DFT results

## LaNi2P2 (I4/mmm)
r2SCAN, Reuss's bound at 300 K results
bulk modulus (Reuss bound) at 300 K calculated with r²SCAN: 102.1 GPa

## ErIrGe2 (Immm)
r2SCAN, Reuss's bound at 300 K results
bulk modulus (Reuss bound) at 300 K calculated with r²SCAN: 132.6 GPa

## MgGeO3 ilmenite
r2SCAN, Reuss's bound at 300 K results
bulk modulus (Reuss bound) at 300 K calculated with r²SCAN: 177.3 GPa
observed: bulk modulus = 195 GPa (ilmenite, powder, isothermal, diamond anvil cell XRD)

## BN (F-43m)
r2SCAN, Reuss's bound at 300 K results
bulk modulus (Reuss bound) at 300 K calculated with r²SCAN: 378.0 GPa
observed: bulk modulus = 400 GPa (zinc blende, 300 K, adiabatic, derived from elastic constants)

## Nb4N5 (I4/m)
r2SCAN, Reuss's bound at 300 K results
bulk modulus (Reuss bound) at 300 K calculated with r²SCAN: 276.0 GPa

## Dy5SnSe4 (I4/m)
r2SCAN+rVV10, Reuss's bound at 300 K results
bulk modulus (Reuss bound) at 300 K calculated with r²SCAN: 78.0 GPa

## GaAlSb2 (R3m)
r2SCAN+rVV10, Reuss's bound at 300 K results
bulk modulus (Reuss bound) at 300 K calculated with r²SCAN: 55.2 GPa

## MgTi4N5 (Immm)
r2SCAN, Reuss's bound at 300 K results
bulk modulus (Reuss bound) at 300 K calculated with r²SCAN: 255.6 GPa

## BaMn2P2 (I4/mmm)
r2SCAN, Reuss's bound at 300 K results
bulk modulus (Reuss bound) at 300 K calculated with r²SCAN: 51.8 GPa

## Ca6TiO8 (Fm-3m)
r2SCAN, Reuss's bound at 300 K results
bulk modulus (Reuss bound) at 300 K calculated with r²SCAN: 109.5 GPa

## SmPdSb2 (P4/nmm)
r2SCAN, Reuss's bound at 300 K results
bulk modulus (Reuss bound) at 300 K calculated with r²SCAN: 69.6 GPa

## GaTi3N2 (P63/mmc)
r2SCAN, Reuss's bound at 300 K results
bulk modulus (Reuss bound) at 300 K calculated with r²SCAN: 187.4 GPa

## La2Al2Ge3 (C2/m)
r2SCAN, Reuss's bound at 300 K results
bulk modulus (Reuss bound) at 300 K calculated with r²SCAN: 67.4 GPa

## HfTe4 (P4/mcc)
r2SCAN, Reuss's bound at 300 K results
bulk modulus (Reuss bound) at 300 K calculated with r²SCAN: 28.6 GPa

## V6CoNi (Pm-3)
r2SCAN, Reuss's bound at 300 K results
bulk modulus (Reuss bound) at 300 K calculated with r²SCAN: 214.5 GPa

## Zr3Ni4Si4 (Immm)
r2SCAN, Reuss's bound at 300 K results
bulk modulus (Reuss bound) at 300 K calculated with r²SCAN: 173.2 GPa

## CaTaN2 (R-3m)
r2SCAN, Reuss's bound at 300 K results
bulk modulus (Reuss bound) at 300 K calculated with r²SCAN: 203.4 GPa

## zircon-type PrVO4
r2SCAN, Reuss's bound at 300 K results
bulk modulus (Reuss bound) at 300 K calculated with r²SCAN: 117.3 GPa

## NaSrCu (Cmcm)
r2SCAN, Reuss's bound at 300 K results
bulk modulus (Reuss bound) at 300 K calculated with r²SCAN: 11.1 GPa

## Sc2Si (Pnma)
r2SCAN, Reuss's bound at 300 K results
bulk modulus (Reuss bound) at 300 K calculated with r²SCAN: 81.2 GPa

## cristobalite-type BAsO4
r2SCAN, Reuss's bound at 300 K results
bulk modulus (Reuss bound) at 300 K calculated with r²SCAN: 53.9 GPa
observed: bulk modulus = 49 GPa (powder, high-pressure X-ray diffraction)

## orthorhombic MgGeN2 (Pna21)
r2SCAN, Reuss's bound at 300 K results
bulk modulus (Reuss bound) at 300 K calculated with r²SCAN: 156.9 GPa

## ScNiBC (P4/nmm)
r2SCAN, Reuss's bound at 300 K results
bulk modulus (Reuss bound) at 300 K calculated with r²SCAN: 178.7 GPa

## Sc4Se3S (R-3m)
r2SCAN, Reuss's bound at 300 K results
bulk modulus (Reuss bound) at 300 K calculated with r²SCAN: 85.9 GPa

## ZrPd2 (I4/mmm)
r2SCAN, Reuss's bound at 300 K results
bulk modulus (Reuss bound) at 300 K calculated with r²SCAN: 153.9 GPa

## Al2Si2O7 (C2/c)
r2SCAN, Reuss's bound at 300 K results
bulk modulus (Reuss bound) at 300 K calculated with r²SCAN: 135.3 GPa

## Mn2VO5 (Pnma)
r2SCAN, Reuss's bound at 300 K results
bulk modulus (Reuss bound) at 300 K calculated with r²SCAN: 116.8 GPa

## MoRu3 (P-6m2)
r2SCAN, Reuss's bound at 300 K results
bulk modulus (Reuss bound) at 300 K calculated with r²SCAN: 303.8 GPa

## PuB2C (R-3m)
r2SCAN, Reuss's bound at 300 K results
bulk modulus (Reuss bound) at 300 K calculated with r²SCAN: 146.3 GPa

## B31 RhSi
r2SCAN, Reuss's bound at 300 K results
bulk modulus (Reuss bound) at 300 K calculated with r²SCAN: 191.1 GPa

## Sc2ZrTe4 (C2/m)
r2SCAN, Reuss's bound at 300 K results
bulk modulus (Reuss bound) at 300 K calculated with r²SCAN: 48.8 GPa

## Sr6Y2Al4O15 (C2)
r2SCAN, Reuss's bound at 300 K results
bulk modulus (Reuss bound) at 300 K calculated with r²SCAN: 98.8 GPa